Computed values

Q: What does r²SCAN give for CaMn2Sb2 (space group P21/m) (remark: doubtful: it relaxed to a cell whose proportions differ from the given one's by over 8%; without LO-TO splitting)?
A: The maximum zone-center phonon frequency (no LO-TO splitting) is 220 1/cm.

Task: estimate the PET-OMat-S (machine-learned potential) result for AgGaTi6 (space group P-6m2) (remark: without LO-TO splitting).
Answer: maximum zone-center phonon frequency (no LO-TO splitting) 255 1/cm

Task: estimate the PET-MAD-S 1.6 (machine-learned potential) result for Al4N3P (space group P-43m) (under biaxial strain of +0.75% in the (001) plane).
Answer: lattice thermal conductivity (κxx + κyy + κzz)/3 at 300 K 86.47 W/(m·K), lattice thermal conductivity perpendicular to the c axis at 300 K 86.96 W/(m·K), lattice thermal conductivity in the c direction at 300 K 85.48 W/(m·K) and average lattice thermal conductivity of the isotopically pure crystal at 300 K 86.49 W/(m·K)

Task: estimate the GGA-PBEsol result for Al3As2Sb (space group Imm2).
Answer: me* 0.32 m₀

Task: estimate the PET-MAD-S 1.6 (machine-learned potential) result for AlAsGa2Sb2 (space group P3m1).
Answer: average volume per atom 27.1 Å³ per atom

Q: What does HSE give for AlInNiPd (space group F-43m)?
A: The softest optical mode frequency at q = 0 (negative if unstable) is 116.2 1/cm.

Q: What does M06-SX give for AsFrNa2O4 (space group I-42m)?
A: The calculated bandgap is 5.05 eV.

Q: What does MACE-MPA-0 (machine-learned potential) give for Al4Ni3Ru (space group P4/mmm)?
A: The K0 is 174 GPa.

Q: What does PBE0 give for S5Ta2 (space group C2/c)?
A: The calculated bandgap is 1.61 eV.

Q: What does HSE12s give for 2H-MoTe2 (space group P63/mmc) (+2.25% uniaxial deformation along [1-100], cell otherwise fixed)?
A: The calculated min. direct gap is 1.184 eV.
Measurements on unstrained MoTe2 (P63/mmc) find a smallest direct gap of 1.03 eV (room-temperature photoluminescence).

Task: estimate the PET-MAD-S 1.6 (machine-learned potential) result for Hf2MgSn (space group P4/mmm).
Answer: K0 91 GPa

Task: estimate the SevenNet-l3i5 (machine-learned potential) result for NbNi6Si (space group P-6m2).
Answer: second-order elastic constant C44 31.05 GPa, Hill-averaged Poisson ratio 0.400, aggregate compressional wave velocity VP 5.830 km/s, polycrystalline shear wave velocity 2.385 km/s and elastic Debye temperature θD 355.4 K

Task: estimate the r²SCAN+SOC result for N5Ta4V (space group P-6m2).
Answer: average volume per atom 10.4 Å³ per atom

Task: estimate the r²SCAN result for Al2Cu3Zn (space group P4/mmm).
Answer: average volume per atom 12.7 Å³ per atom

Task: estimate the PET-MAD-S 1.6 (machine-learned potential) result for AgAu2CuSc2 (space group I4/mmm).
Answer: softest optical mode frequency at q = 0 (negative if unstable) 40.79 1/cm

Q: What does r²SCAN give for Na2Se4SiZn (space group I-42m)?
A: The reciprocal of the direction-averaged inverse hole effective mass is 0.934 m₀.